Simulation summary

Within WC, orthorhombic Pb$_3$Se$_2$Te [Immm, no. 71] is found to have a ΔH$_f$ of -0.54 eV per atom.
Within PET-OMAD-S (machine-learned potential), SnGe2Si3N8 [Pm] is found to have an incompressibility of 151 GPa.
Within rev-vdW-DF2, monoclinic SbBN$_2$ [C2/m, no. 12] is found to have a DOS near E$_F$ (about ±0.2 eV) of 0.120 states/eV per atom.
monoclinic TbFeGe$_2$O$_7$ [C2/m, no. 12] was studied in PBE+U, where its V/N equals 12.8 Å³ per atom.
Within PW91, Ag2PdO2 [Immm] is found to have a V/N of 14.2 Å³ per atom. As measured, it has a volume of 13.56 Å³/atom (diffraction).
cubic ordered BaHf$_{0.25}$Zr$_{0.75}$O$_3$ [Im$\bar{3}$m, no. 229] was studied in PBE, where its computed E$_g$ equals 3.25 eV.
GaAl4As5 [R3m] was studied in PBEsol (remark: without LO-TO splitting), where its ω$_{max}$(Γ) equals 380 1/cm.
Within PBE, tetragonal KSrCl$_3$ [P4/mbm, no. 127] is found to have a lattice constant a of 7.740 Å, a c lattice constant of 5.691 Å, a mass per unit volume of 2.270 g cm⁻³ and an average distance from each atom to its closest neighbor of 2.968 Å.